We ran DFT-LDA on AgScZr2 (Pmm2, #25) and found that its computed band gap is 0.00 eV.
We ran PET-OMAD-S (machine-learned potential) on NaCaP (P4/nmm, #129) and found that its volume is 27.6 Å³/atom.
When SrIn2O4 (Pnma) (+1.6% biaxial strain in the (001) plane) is calculated with PBE0, the computed smallest direct gap is 4.098 eV. In experiments on SrIn2O4 (Pnma), the optical gap is 3.8 eV (from a Tauc plot, at an unstated temperature, by diffuse reflectance, on a powder).
We ran MS-PBEl on BaGa2 (Fd-3m, #227) and found that its volume is 24.7 Å³/atom.
We ran r²SCAN on Sc3GeSe2 (Immm, #71) (+1.5% uniaxial strain along [100]) and found that its lattice constant a is 3.935 Å, its lattice constant b is 5.457 Å, its lattice constant c is 11.63 Å, its density is 4.859 g/cm³, its mean distance to the nearest neighbour is 2.707 Å and its shortest distance from Se to its first shell of neighbours is 2.732 Å.
When GST-124 (GeSb2Te4) (R3m, #160) (+1.5% shear strain between [1-100] and [0001]) is calculated with r2SCAN+rVV10, the energy relative to the unstrained cell is 0.310 meV/atom and the shear stress is 0.223 GPa.
When tetragonal diplatinum silicide (+1% uniaxial strain along [001]) is calculated with MACE-MPA-0 (machine-learned potential), the lowest optical phonon at the zone centre (negative if imaginary) is 143.3 cm⁻¹.
We ran GFN1-xTB (tight binding) on fcc copper (+3.6% shear strain between [001] and [110]) and found that its energy relative to the unstrained cell is 1.819 meV/atom and its shear stress is 1.098 GPa.
We ran GGA-PBEsol on iridium(IV) oxide (IrO2) (P42/mnm, #136) (-3.6% biaxial strain in the (110) plane) and found that its density of states within about 0.2 eV of the Fermi level is 0.441 states/eV per atom, its Drude plasma energy (mean over directions) is 3.984 eV, its resistivity times mean free path, ρλ (mean over directions) is 11.95 10⁻¹⁶ Ω m², its energy relative to the unstrained cell is 69.98 meV/atom and its mean in-plane stress, positive in tension is -31.69 GPa.
When Ga3P2Sb (I-4m2, #119) (+1.6% biaxial strain in the (001) plane) is calculated with GGA-PBEsol (remark: without LO-TO splitting), the highest zone-center phonon is 334 cm-1. In the lab, Ga3P2Sb (alloy, F-43m) shows a highest zone-centre phonon of 335 cm⁻¹ (film, Raman scattering).
We ran r²SCAN on Sc4Zn3Mg (R-3m, #166) (on the lattice of Sc4Zn3Al) and found that its density of states within about 0.2 eV of the Fermi level is 0.773 states/eV per atom.
We ran PET-MAD-S 1.6 (machine-learned potential) on Pt5Ag3 (R-3m) and found that its volume is 15.9 Å³/atom.